Simulation summary

Compound	Symmetry	System	Functional	Remark	Volume [Å³ per atom]	experimental value
trigonal BeMg3O4	P3m1, trigonal	-	SevenNet-l3i5 (machine-learned potential)	-	11.0	-
tetragonal ScOCl	P4/nmm, tetragonal	-	DFT-PBEsol	-	16.4	-
AlB7N4P4	Pmm2	-	PET-MAD-S 1.6+D3(BJ) (machine-learned potential)	-	12.4	-
orthorhombic TiV2Ir5	Ibam, orthorhombic	-	DFT-PBE	-	14.4	-
orthorhombic SbOH	Fddd, orthorhombic	pressurized to 9 GPa	DFT-PBE	-	13.0	-
hexagonal ordered Si0.5Sn0.5	P6_3/mmc, hexagonal	-	PET-OMat-S (machine-learned potential)	-	23.3	-
B11 TiCu	-	pressurized to 8 GPa	DFT-PBEsol	-	13.2	TiCu (P4/nmm) at ambient pressure: volume 14.22 Å³/atom (diffraction)
tetragonal InGa2AsSb2	I-4m2, tetragonal	-	DFT (r2SCAN)	-	28.7	-
hexagonal VNbC2	P-6m2, hexagonal	-	DFT (LDA)	doubtful	10.0	-
ferroelectric LiNbO3	-	-1.6% uniaxial deformation along [0001]	PET-OMat-S+D3(BJ) (machine-learned potential)	-	10.6	unstrained LiNbO3 (R3c): volume 10.55 Å³/atom (diffraction)
hcp Pt	P63/mmc	-	DFT-PBE	-	15.7	Pt (Fm-3m): volume 15.08 Å³/atom (diffraction)
orthorhombic Pt10GaAlP2	Pmmm, orthorhombic	-1.5% uniaxial deformation along [100]	SevenNet-0 (machine-learned potential)	-	15.4	-
orthorhombic Pb4S2SeTe	Pmm2, orthorhombic	pressurized to 4 GPa	rev-vdW-DF2	-	26.4	-
trigonal NbTiSe3Te	P3m1, trigonal	under biaxial strain of -0.75% in the (0001) plane	r2SCAN+rVV10	-	23.1	-
tetragonal BaSrZr2O6	I-42m, tetragonal	-	SevenNet-0 (machine-learned potential)	-	14.9	-
rhombohedral GaS	R-3m, rhombohedral	under biaxial strain of +1.2% in the (0001) plane	PBE+D3(BJ)	-	22.2	unstrained GaS (P63/mmc): volume 21.57 Å³/atom (diffraction)
monoclinic Ca2SnO4	P2_1/c, monoclinic	-	DFT (r2SCAN)	-	15.2	Ca2SnO4 (Pbam): volume 13.02 Å³/atom (diffraction)
TaNbN2	Pmm2	-	AM05	-	10.6	-
monoclinic ordered Zr0.25Ti0.75Si	P2_1/m, monoclinic	+1.5% uniaxial deformation along [010]	DFT (r2SCAN)	-	15.6	-
monoclinic Fe2RuNi	P2/m, monoclinic	-	SevenNet-l3i5 (machine-learned potential)	-	12.0	-
β-WB	Cmcm, orthorhombic	-	PET-OMat-S (machine-learned potential)	-	10.5	WB (I41/amd): volume 10.27 Å³/atom (diffraction)
rhombohedral ordered Ba0.5Sr0.5O	R-3m, rhombohedral	-	DFT-PBEsol	-	18.9	-
MgZn3O4	P3m1	-	DFT-PBE	-	12.3	-
trigonal In3GaSe3S	P3m1, trigonal	under biaxial strain of +2% in the (0001) plane	PBE+D3(BJ)	-	28.0	-
NaCrO2	C2/m	-	DFT (LDA)	-	9.5	-
galaxite (MnAl2O4)	-	under biaxial strain of -2.4% in the (001) plane	DFT-PBEsol	-	9.6	-
CuGaW2O8	P2	-	DFT-PBEsol	-	10.7	-
trigonal VFeC	P3m1, trigonal	+0.8% uniaxial deformation along [0001]	DFT-PBEsol	-	9.8	-
ScNbC2	R-3m	-	SevenNet-0 (machine-learned potential)	-	12.2	-
Si4C3Ge	P-43m	-	DFT-PBE	-	13.0	-
tetragonal ordered Zn0.25Cd0.75Se	I-42m, tetragonal	-2.4% uniaxial deformation along [110]	DFT (LDA)	-	22.6	-
CuSeO4	Cmcm	-	PBE+U	-	12.6	-